Computed values

At the DFT (LDA) level, the (001) surface of LiCoAs (P4/nmm) (12.1 Å film) (remark: doubtful: it includes the strain energy of another functional's geometry) shows a surface formation energy of 0.62 J/m².
According to DFT-PBE, PtAu (P4/mmm) has a V/N of 16.8 A^3/atom.
According to Tersoff (force field), wurtzite ZnO has a V/N of 11.8 A^3/atom. As measured, it has a volume of 11.90 Å³/atom (298 K, diffraction).
According to DFT (LDA), a neutral Se self-interstitial (Se_i) in WTaSSe3 (P3m1, #156) (pure-element reservoirs, 24-atom supercell) (remark: doubtful: it includes the strain energy of another functional's geometry) has an E_f of 2.65 eV.